Calculated properties

According to PBEsol, monoclinic ordered Mg₀.₅Zn₀.₅O in C2/m, no. 12 (+1.5% (001) biaxial strain) has a hole conductivity effective mass (directional harmonic mean) of 1.610 m₀, a strain energy of 3.901 meV atom⁻¹ and an average in-plane stress (tensile positive) of 4.237 GPa. According to r2SCAN, monoclinic TiSn₃S₄Te₄ in C2/m, no. 12 has a V/N of 27.9 A^3/atom. According to r2SCAN, Rb4Cr5O12 in P1 has a maximum atom-resolved spin moment of 2.920 μB. According to PET-OMat-S (machine-learned potential), monoclinic SnZnSeTe in Pm, no. 6 (-3% (001) biaxial strain) has a V/N of 29.3 A^3/atom. At the PBE level, rutile-type ruthenium oxide shows a DOS at EF of 0.566 states/eV per atom. According to PET-OMat-S (machine-learned potential), orthorhombic ordered Hf₀.₇₅Zr₀.₂₅O₂ in Amm2, no. 38 (+0.8% [100] uniaxial strain) has a V/N of 11.4 A^3/atom. According to PBEsol, Ti3MoSi3Ge in Pm has a density of states within about 0.2 eV of the Fermi energy of 0.631 states/eV per atom. According to PBE, a sheet of WMoS4 has an electron affinity (EA) of 4.00 eV. According to RPBE, an ultrathin sheet of InSe (indium monoselenide) (remark: without LO-TO splitting) has a highest phonon wavenumber at q = 0 (without LO–TO splitting) of 209 1/cm. According to r2SCAN, monoclinic La-Pt-Au-Al compound La₂PtAuAl₆ in Cm, no. 8 (pressurized to 4 GPa) (remark: doubtful) has a density of states within about 0.2 eV of the Fermi energy of 0.339 states/eV per atom. At the r2SCAN level, TiSn3S8 in R-3m shows a formation enthalpy of -0.70 eV per atom. According to HSEsol, B2 TiZn in Pm-3m, no. 221 (relaxed from the CsCl structure type) has a calculated E_gap of 0.00 eV. According to PW91, orthorhombic BaB₂C₆ in Amm2, no. 38 has a hole conductivity effective mass (directional harmonic mean) of 0.284 m₀. According to PBEsol, MnP-type palladium monosilicide has a density of states within about 0.4 eV of the Fermi energy of 0.285 states/eV per atom. At the HSE06@PBE level, an ultrathin sheet of Bi₃SbTe₆ shows an electron affinity (EA) of 4.11 eV. According to vdW-DF-cx, GaN (gallium(III) nitride) (+0.5% [11-20] uniaxial strain) has a V/N of 11.7 A^3/atom. As measured, unstrained GaN (P63mc) has a volume of 11.52 Å³/atom (diffraction). According to r2SCAN, monoclinic W-Ta compound W₃Ta₅ in P2/m, no. 10 has a mass per unit volume of 17.58 g/cc, an average distance from each atom to its closest neighbor of 2.759 Å, a cell parameter a of 5.412 Å, a unit cell dimension b of 4.576 Å, a lattice parameter c of 5.640 Å and a lattice angle β of the conventional cell of 100.1 degrees. According to rev-vdW-DF2, HfZr3C3N in R3m (remark: doubtful: it includes the strain energy of another functional's geometry) has a formation enthalpy of -1.31 eV per atom. At the PBE level, orthorhombic ruthenium niobium oxide RuNbO₄ in Cmmm, no. 65 (+1.2% (001) biaxial strain) shows a density of states within about 0.2 eV of the Fermi energy of 0.521 states/eV per atom, a spin polarization near EF of -41.67 %, a maximum atom-resolved spin moment of 0.834 μB, a strain energy of 3.038 meV atom⁻¹ and an average in-plane stress (tensile positive) of 3.858 GPa. At the r²SCAN+D3(BJ) level, monoclinic SnCl₄ (stannic chloride) in P2/c, no. 13 (+1.6% (001) biaxial strain) (remark: doubtful) shows an electron band mass of 0.87 m₀. According to PBEsol, Co3CdN in Pm-3m (spins alternating (111) planes) has a density of states within about 0.4 eV of the Fermi energy of 1.246 states/eV per atom, a maximum atom-resolved spin moment of 0.451 μB and an energy relative to the ferromagnetically initialized state of 37.59 meV per Co atom. At the PET-OMAD-S+D3(BJ) (machine-learned potential) level, trigonal indium gallium aluminum antimonide In₂Ga₃AlSb₆ in P3m1, no. 156 (+3% shear deformation between [1-100] and [11-20]) shows a strain energy of 2.082 meV atom⁻¹ and a shear stress σs of 0.755 GPa. According to PET-OMAD-S+D3(BJ) (machine-learned potential), AlN (aluminum nitride) has a minimum optical phonon frequency ω_min at the Γ point (imaginary modes negative) of 225.1 1/cm. At the PET-OMat-S (machine-learned potential) level, monoclinic Co-Cu compound CoCu in C2/m, no. 12 (+2.25% shear deformation between [001] and [010]) shows a strain energy of 1.061 meV atom⁻¹ and a shear stress σs of 1.329 GPa. According to LDA, monoclinic Sc₂SbFeO₆ in Cm, no. 8 has a maximum atom-resolved spin moment of 3.762 μB. According to MACE-MPA-0 (machine-learned potential), LiH2AlCO5 in Imma (remark: without LO-TO splitting) has a highest phonon wavenumber at q = 0 (without LO–TO splitting) of 3132 1/cm. At the LDA level, double perovskite ScPb₂SbO₆ shows a calculated smallest direct gap of 2.662 eV. At the r2SCAN level, rhombohedral ordered In₀.₇₅Ga₀.₂₅P in R3m, no. 160 shows a V/N of 24.3 A^3/atom. According to PET-OMAD-S+D3(BJ) (machine-learned potential), tetragonal indium gallium yttrium nitride InGaY₂N₄ in P-42m, no. 111 (remark: without LO-TO splitting) has a highest phonon wavenumber at q = 0 (without LO–TO splitting) of 606 1/cm. At the r2SCAN level, CsCl-type LaMg shows a density of states within about 0.2 eV of the Fermi energy of 1.037 states/eV per atom and a mean Fermi velocity ⟨vF⟩ of 3.515 10⁵ m/s. According to PET-OMAD-S (machine-learned potential), rhombohedral Sn₃TeSe₃S₂ in R3, no. 146 (remark: without LO-TO splitting) has a highest phonon wavenumber at q = 0 (without LO–TO splitting) of 285 1/cm. According to r2SCAN, orthorhombic tantalum tungsten oxide TaWO₄ in Cmmm, no. 65 (pressurized to 5 GPa) (remark: doubtful) has a density of states within about 0.2 eV of the Fermi energy of 0.407 states/eV per atom.